DFT results

At the r²SCAN level, hexagonal BaS₃V [P6₃/mmc, hexagonal] shows a magnetic moment of 0.20 μB/atom.

According to r²SCAN, Sr4V2O7 [Cmce] has a magnetic moment of 0.00 μB/atom.

According to GGA-PBE, TiTaO₄ (titanium tantalum oxide) [P-4m2, tetragonal] has a magnetic moment of 0.15 μB/atom.

According to r²SCAN, NaCr₂S₄ (sodium chromium sulfide) [P2/m, monoclinic] has a magnetic moment of 0.72 μB/atom.

According to GGA-PBEsol, NbMnC (niobium manganese carbide) [Pnc2, orthorhombic] (+3.6% uniaxial strain along [001]) has a magnetic moment of 0.53 μB/atom.

At the HSE level, Cl₂FeH₄O₂ [C2/m, monoclinic] shows a magnetic moment of 0.44 μB/atom. In the lab, it shows a saturation moment per atom of 0.4722 μB (in a saturating field, 4 K, static-field magnetization).

At the GGA-PBE level, Ba₂Mn₂OSb₂ [P6₃/mmc, hexagonal] (-1% uniaxial strain along [0001]) shows a magnetic moment of 1.39 μB/atom.

At the r²SCAN level, PtFe3 [P4/mmm] shows a magnetic moment of 2.28 μB/atom. Measurements on PtFe3 (Cu3Au (L1_2) type, ordered, Pm-3m) find a saturation moment per atom of 2.2 μB (extrapolated to 0 K, magnetization).

According to r²SCAN, CsKMnF₆ (cesium potassium manganese fluoride) [F-43m, cubic] has a magnetic moment of 0.33 μB/atom.

At the LDA level, Cl₂P₂SbV [P-6m2, hexagonal] (on the lattice of SbVP2Br2) shows a magnetic moment of 0.00 μB/atom.

At the PBE0 level, BiCrO₃ (bismuth chromium oxide) [R32, rhombohedral] (-3% uniaxial strain along [0001]) shows a magnetic moment of 0.60 μB/atom. In the lab, unstrained BiCrO3 (C2/c) shows a saturation moment per atom of 0.01 μB (in a saturating field, approximate weak net moment of antiferromagnet, below 120 K).

At the GGA-PBE level, Fe₂ScIn₃S₈ (iron scandium indium sulfide) [R-3m, rhombohedral] (-0.75% biaxial strain in the (0001) plane) shows a magnetic moment of 0.57 μB/atom.

According to PBEsol+U, SrMn₂BiO₆ (strontium manganese bismuth oxide) [I4mm, tetragonal] has a magnetic moment of 0.70 μB/atom.

At the GGA-PBE level, the Ni-Fe compound Ni₃Fe [R-3m, rhombohedral] (+3% biaxial strain in the (0001) plane, other dimensions held) shows a magnetic moment of 1.13 μB/atom. In experiments on unstrained Ni3Fe (Cu3Au type, Pm-3m), the saturation moment per atom is 1.2 μB (0 K, ordered state).

At the GGA-PBE level, Li₈FeZnGe₃ (lithium iron zinc germanide) [R3c, rhombohedral] shows a magnetic moment of 0.22 μB/atom.

According to PBE+U, As₂MnO₆ [P-31m, trigonal] has a magnetic moment of 0.56 μB/atom.

At the GGA-PBEsol level, CoNiTi2O6 [R3] (+0.5% uniaxial strain along [0001]) shows a magnetic moment of 0.50 μB/atom.

At the LDA+U level, La2FeGaO6 [R-3] (remark: not the ground state) shows a magnetic moment of 0.50 μB/atom.

According to LDA, Mn6InSnC2 [P4/mmm] has a magnetic moment of 0.71 μB/atom.

At the GGA-PBE level, Fe₉Pt₂Ge (iron platinum germanide) [Cmmm, orthorhombic] (-1% uniaxial strain along [100]) shows a magnetic moment of 1.92 μB/atom.

At the r²SCAN level, CoZnMn₄O₈ (cobalt zinc manganese oxide) [F-43m, cubic] shows a magnetic moment of 0.93 μB/atom.

At the GGA-PBE level, FeNiB (iron nickel boride) [Fmmm, orthorhombic] (+1.5% uniaxial strain along [001]) shows a magnetic moment of 0.62 μB/atom.

At the r²SCAN level, LiO₆Si₂V [C2/c, monoclinic] shows a magnetic moment of 0.00 μB/atom.

At the HSE level, MnO₆Sr₂Te [I4/m, tetragonal] (remark: not the ground state) shows a magnetic moment of 0.50 μB/atom.

At the vdW-DF level, MgCu₂ZnO₄ (magnesium copper zinc oxide) [Pm, monoclinic] (on the lattice of MgCd2ZnO4) shows a magnetic moment of 0.00 μB/atom.

According to LDA, TiVO₄ (titanium vanadium oxide) [Cmmm, orthorhombic] (+2% biaxial strain in the (001) plane) has a magnetic moment of 0.16 μB/atom.

At the optB88-vdW level, MnCo₃PbSi₃ (manganese cobalt lead silicide) [R3, rhombohedral] shows a magnetic moment of 0.26 μB/atom.

According to GGA-PBEsol, the Co-Ni-Cu compound CoNi₂Cu [P2/m, monoclinic] (-2.4% uniaxial strain along [010], other dimensions held) has a magnetic moment of 0.66 μB/atom.

At the SCAN level, CCrNTa [R3m, rhombohedral] shows a magnetic moment of 0.50 μB/atom.

At the GGA-PBEsol level, alpha-Fe (started as Fmmm) shows a magnetic moment of 2.09 μB/atom. Experiment gives Fe (Im-3m) a saturation moment per atom of 2.22 μB (bulk).

At the GGA-PBE level, MoReTe₄ (molybdenum rhenium telluride) [P-6m2, hexagonal] (at 2 GPa) (remark: doubtful) shows a magnetic moment of 0.10 μB/atom.

At the GGA-PBEsol level, BiRuSc₂O₆ (bismuth ruthenium scandium oxide) [R3, rhombohedral] (at 5 GPa) shows a magnetic moment of 0.10 μB/atom.